Q: What does PBEsol give for chalcopyrite AgInTe$_{2}$ (-1.6% biaxial strain in the (100) plane)?
A: The volume per atom is 33 A^3/atom.
In the lab, unstrained AgInTe2 (I-42d) shows a volume of 33.02 Å³/atom (diffraction).

Q: What does r²SCAN+rVV10 give for AsMn$_{2}$PSe$_{8}$ (P-1)?
A: The volume per atom is 22 A^3/atom.

Q: What does LDA give for the hafnium zirconium oxide HfZr$_{3}$O (Pm-3m)?
A: The ν$_{H}$ is 0.291, the speed of sound (longitudinal, polycrystalline) is 5.252 km/s, the transverse elastic wave velocity in the polycrystal is 2.851 km/s and the elastic-constant Debye temperature T$_{D}$ is 365.1 K.

Q: What does HSE06 give for Cs2 F6 Na1 Rh1 (Fm-3m)?
A: The computed energy band gap is 4.2 eV.

Task: estimate the PBEsol result for the copper indium germanide CuInGe (F-43m).
Answer: density of electronic states g(E) within roughly 0.2 eV on either side of the Fermi level 0.266 states/eV per atom, mean carrier speed at the Fermi energy 9.210 10⁵ m/s, arithmetic mean of the Voigt and Reuss shear moduli 2.37 GPa, E$_{Hill}$ 7.03 GPa, C$_{11}$ 72.72 GPa and C$_{12}$ 69.99 GPa

Task: estimate the HSE06 result for Al$_{2}$InP$_{2}$Sb (P3m1) (remark: doubtful: it includes the strain energy of another functional's geometry).
Answer: formation energy per atom -0.4 eV/atom

Q: What does r²SCAN+D3(BJ) give for the hafnium platinum sulfide HfPtS$_{4}$ (P-3m1) (+2% biaxial strain in the (0001) plane, other dimensions held)?
A: The total energy per atom referenced to zero strain is 10.71 meV per atom and the ⟨σ$_{∥}$⟩ (tension positive) is 4.018 GPa.

Task: estimate the HSE06 result for Mg2Zn2S3Se (Cmm2).
Answer: maximum zone-centre vibrational frequency of the computational cell 343.2 cm-1